First-principles data

formula & space group & case & method & remark & result & observed \\
\hline
orthorhombic IrCo2Ni & Pmm2, no. 25 & - & PET-OMat-S (machine-learned potential) & - & volume 11.9 Å³/atom & - \\
cubic Cs2LiLaBr6 & Fm-3m, no. 225 & in the Cs2LiLaCl6 lattice & SevenNet-0 (machine-learned potential) & without LO-TO splitting & highest zone-center phonon 279 cm-1 & - \\
orthorhombic CuAuTe & Cmcm, no. 63 & - & PBE & - & density of states within about 0.2 eV of the Fermi level 0.187 states/eV per atom & - \\
tetragonal Li2TaNbO6 & P4/mmm, no. 123 & - & HSE06 & - & calculated smallest direct gap 3.468 eV & - \\
B2AsSb & P-4m2 & +1% biaxial strain in the (001) plane & r2SCAN & without LO-TO splitting & highest zone-center phonon 668 cm-1 & - \\
tetragonal Ca4CI4 & I4/mmm, no. 139 & under 4.5 GPa & r2SCAN & - & volume 27.0 Å³/atom & - \\
trigonal LiRu3S6 & P-3m1, no. 164 & - & RPBE & doubtful: it includes the strain energy of another functional's geometry & formation energy -0.24 eV/atom & - \\
Cu & Fm-3m & - & PBE & doubtful & longitudinal speed of sound in a polycrystal 5.005 km/s; transverse speed of sound in a polycrystal 2.440 km/s; elastic Debye temperature 357.8 K & longitudinal speed of sound = 4.76 km/s (polycrystal, 295 K), transverse speed of sound = 2320 m/s (A1 (fcc)), Debye temperature = 315 K (3-layer polytype, calorimetric, Debye curve fitted where Cm = half of 3R) \\
HfSSe & - & 2D sheet & PBEsol & - & ionization potential 5.71 eV & - \\
tetragonal Co2PtAl2 & I4/mmm, no. 139 & - & PBE & doubtful & lattice constant c 14.38 Å & - \\
SrPbTi2O6 & I-42m & +0.5% biaxial strain in the (001) plane & PBEsol & doubtful & hole mass (harmonic mean over directions) 1.069 m_e & - \\
rhombohedral Cd2Zn5O7 & R3m, no. 160 & - & PBE & - & volume 13.6 Å³/atom & - \\